DFT results

CuIn2SnBi (P3m1); optB88-vdW; density of states within about 0.2 eV of the Fermi level: 0.564 states/eV per atom
Co4N (Pm-3m); DFT (LDA); density of states within about 0.2 eV of the Fermi level: 1.443 states/eV per atom; spin polarisation near the Fermi level: -74.18 %; largest spin moment on one atom: 1.851 μB [experimental value: Co4N (Pm-3m): ordered moment 1.48 μB (film, for Co, 300 K, XMCD)]
rock-salt TiN (Fm$\bar{3}$m); SCAN; density of states within about 0.2 eV of the Fermi level: 0.405 states/eV per atom; mean Fermi velocity: 7.327 10⁵ m/s
tetragonal AgY$_{2}$Cd (P4/mmm), +2.4% equibiaxial strain in (001), other strain components zero; DFT-r2SCAN; density of states within about 0.2 eV of the Fermi level: 0.749 states/eV per atom; mean Fermi velocity: 3.882 10⁵ m/s; energy relative to the unstrained cell: 12.34 meV/atom; mean in-plane stress, positive in tension: 3.206 GPa
tetragonal NbTiGe (P4/nmm); DFT-PBEsol; density of states within about 0.2 eV of the Fermi level: 0.624 states/eV per atom; shear modulus (Hill average): 76.40 GPa; Young's modulus (Hill average): 199.3 GPa; Drude plasma energy (mean over directions): 4.142 eV; Drude plasma energy (in the basal plane): 4.636 eV; resistivity times mean free path, ρλ (mean over directions): 12.46 10⁻¹⁶ Ω m²
Pt2Pd2Mg (Immm), on the lattice of Pt2Pd2Zn; DFT-PBEsol; density of states within about 0.2 eV of the Fermi level: 0.963 states/eV per atom
tetragonal AgAuMg$_{2}$ (P4/mmm); DFT-r2SCAN; density of states within about 0.2 eV of the Fermi level: 0.267 states/eV per atom; mean Fermi velocity: 12.42 10⁵ m/s; Drude plasma energy (mean over directions): 8.335 eV; Drude plasma energy (along c): 8.309 eV; resistivity times mean free path, ρλ (mean over directions): 9.548 10⁻¹⁶ Ω m²; resistivity times mean free path, ρλ (in the basal plane): 9.624 10⁻¹⁶ Ω m²
B2 AlNi (Pm$\bar{3}$m), [110]–[001] shear strain: +1.5%; DFT-r2SCAN; density of states within about 0.2 eV of the Fermi level: 0.406 states/eV per atom; mean Fermi velocity: 7.108 10⁵ m/s; energy relative to the unstrained cell: 1.175 meV/atom; shear stress: 2.131 GPa
cubic RuNb$_{3}$ (Fm$\bar{3}$m); AM05; density of states within about 0.2 eV of the Fermi level: 0.547 states/eV per atom; mean Fermi velocity: 5.529 10⁵ m/s
tetragonal Al$_{2}$CuNi$_{3}$ (P4/mmm); optB86b-vdW; density of states within about 0.2 eV of the Fermi level: 0.517 states/eV per atom
Pt2CdAl (P4/mmm); DFT-r2SCAN; density of states within about 0.2 eV of the Fermi level: 0.304 states/eV per atom; Drude plasma energy (mean over directions): 6.652 eV; Drude plasma energy (in the basal plane): 6.106 eV; Drude plasma energy (along c): 7.628 eV; resistivity times mean free path, ρλ (mean over directions): 13.09 10⁻¹⁶ Ω m²; resistivity times mean free path, ρλ (in the basal plane): 15.14 10⁻¹⁶ Ω m²
rhombohedral Zr$_{2}$GeC (R3m); DFT-PBEsol; density of states within about 0.2 eV of the Fermi level: 0.442 states/eV per atom; mean Fermi velocity: 5.037 10⁵ m/s; shear modulus (Hill average): 94.27 GPa; Young's modulus (Hill average): 234.2 GPa; elastic constant C11: 271.7 GPa; elastic constant C12: 78.36 GPa
Y3Au2Ag (P4/mmm); r2SCAN+D3(BJ)+SOC; density of states within about 0.2 eV of the Fermi level: 0.523 states/eV per atom
cubic Y$_{3}$MgN (Pm$\bar{3}$m), (001)-plane biaxial strain: -3%; LDA (VWN) (remark: doubtful: the average over energy may be far from the value at the Fermi level itself, and can even change the other way); density of states within about 0.2 eV of the Fermi level: 1.034 states/eV per atom
tetragonal ZnNbSc$_{2}$ (P4/mmm); DFT-HSE06; density of states within about 0.2 eV of the Fermi level: 0.586 states/eV per atom; mean Fermi velocity: 3.950 10⁵ m/s; shear modulus (Hill average): 57.24 GPa; Young's modulus (Hill average): 142.1 GPa; elastic constant C11: 169.9 GPa; elastic constant C12: 30.38 GPa
orthorhombic ordered Hf$_{0.5}$Zr$_{0.5}$PtGa$_{2}$ (Amm2), under 16 GPa; DFT-r2SCAN; density of states within about 0.2 eV of the Fermi level: 0.299 states/eV per atom